rhombohedral ordered CsPbAs₀.₅P₀.₅ (space group R3m) (SL with (m, n) = (2, 2)) was studied in HSE, where its volume equals 37.0 Å³ per atom. Within GGA-PBEsol, tetragonal GaInHgS₄ (space group I4̄) (SL with (m, n) = (1, 1)) is found to have a volume of 24.1 Å³ per atom. Within SevenNet-l3i5 (machine-learned potential), wurtzite GaAs (space group P63mc) is found to have a volume of 23.8 Å³ per atom. As measured, GaAs (F-43m) has a volume of 22.59 Å³/atom (diffraction). Within PET-OMat-S (machine-learned potential), cubic Co₂Nb (space group Fd3̄m) is found to have a volume of 12.6 Å³ per atom. Experiment gives Co2Nb (Fd-3m) a volume of 12.95 Å³/atom (diffraction). Within HSE, cubic Cd₆Zr (space group Fm3̄m) is found to have a volume of 24.4 Å³ per atom. Within r²SCAN, tetragonal InN (indium nitride) (space group P4₂/mnm) is found to have a volume of 16.4 Å³ per atom. Experimentally, InN (P63mc) has a volume of 15.39 Å³/atom (diffraction). Within GGA-PBEsol, tetragonal Ga₄CoFe₂ (space group I4/mmm) is found to have a volume of 13.0 Å³ per atom. Within r²SCAN, orthorhombic CuLiBa₂As₂ (space group Amm2) (SL with (m, n) = (2, 2)) is found to have a volume of 30.5 Å³ per atom. Within r2SCAN+D3(BJ), trigonal VZrTe₄ (space group P3̄m1) (SL with (m, n) = (1, 1)) is found to have a volume of 27.9 Å³ per atom. Within PET-OMat-S (machine-learned potential), monoclinic Al₃Ta₂ (space group C2/m) is found to have a volume of 16.6 Å³ per atom. orthorhombic WNbC₂ (space group Pmm2) (SL with (m, n) = (3, 3)) was studied in PET-OMat-S (machine-learned potential), where its volume equals 11.1 Å³ per atom. Within r²SCAN, tetragonal NiCuO₂ (space group P4̄m2) (SL with (m, n) = (2, 2)) is found to have a volume of 10.2 Å³ per atom. titanium tin carbide MAX phase was studied in GGA-PBEsol, where its volume equals 14.6 Å³ per atom. Within r²SCAN, 2H-ScCuO2 (space group P63/mmc) is found to have a volume of 12.8 Å³ per atom. When ScCuO2 (P63/mmc) is measured, the volume is 12.74 Å³/atom (290 K, diffraction). CdHgTe2 (space group P4/mmm) (1 + 1 superlattice) was studied in r²SCAN, where its volume equals 28.3 Å³ per atom. Within LDA, Hf2Ti2Fe3Ir (space group P4mm) (2 + 2 superlattice) (remark: doubtful) is found to have a volume of 13.8 Å³ per atom. Within GGA-PBEsol, monoclinic ordered SrMg₀.₅Zn₀.₅PF (space group P2₁/m) (SL with (m, n) = (2, 2)) is found to have a volume of 18.5 Å³ per atom. Within HSE, orthorhombic AlZr₂HfN (space group Cmcm) is found to have a volume of 17.1 Å³ per atom. trigonal ordered K₀.₅Na₀.₅CuSe (space group P3̄m1) was studied in LC-ωPBE, where its volume equals 21.9 Å³ per atom. Hg2SnGeAs2P2 (space group C2) (1 + 1 superlattice) was studied in MACE-MPA-0 (machine-learned potential), where its volume equals 26.1 Å³ per atom. Within PET-MAD-S 1.6 (machine-learned potential), cubic GaY₃N (space group Pm3̄m) is found to have a volume of 21.5 Å³ per atom. trigonal Sn₂CaS₃ (space group P3̄m1) was studied in LDA, where its volume equals 23.0 Å³ per atom. Within PET-OMat-S (machine-learned potential), Z-phase CrNbN is found to have a volume of 11.4 Å³ per atom. Experimentally, CrNbN (P4/nmm) has a volume of 11.36 Å³/atom (diffraction). cubic CoTi (space group Pm3̄m) was studied in r²SCAN, where its volume equals 13.3 Å³ per atom. Within r²SCAN, orthorhombic ordered Mg₂.₅Cd₂.₅Y (space group Pmma) (SL with (m, n) = (2, 2)) is found to have a volume of 23.2 Å³ per atom. Within GGA-PBEsol, rhombohedral Ir₃Cd₃Nb₂ (space group R3̄m) (SL with (m, n) = (2, 2)) is found to have a volume of 16.5 Å³ per atom. orthorhombic NbGeO₄ (space group Cmmm) (SL with (m, n) = (1, 1)) was studied in MACE-MPA-0 (machine-learned potential), where its volume equals 11.1 Å³ per atom. Within SevenNet-0 (machine-learned potential), wurtzite-derived Mg₂PN₃ is found to have a volume of 11.0 Å³ per atom. When it is measured, the volume is 10.87 Å³/atom (diffraction). Within r²SCAN, cubic triniobium tin is found to have a volume of 18.6 Å³ per atom. In experiments on it, the volume is 18.33 Å³/atom (diffraction). monoclinic Zn₃Cd₃SeSTe₄ (space group Pm) (SL with (m, n) = (1, 1)) was studied in r²SCAN, where its volume equals 29.0 Å³ per atom. cubic RhCoNb₆ (space group Pm3̄) (SL with (m, n) = (1, 1)) was studied in r²SCAN, where its volume equals 16.6 Å³ per atom. tetragonal CdCaO₂ (space group P4/mmm) (SL with (m, n) = (3, 3)) was studied in r²SCAN, where its volume equals 13.4 Å³ per atom.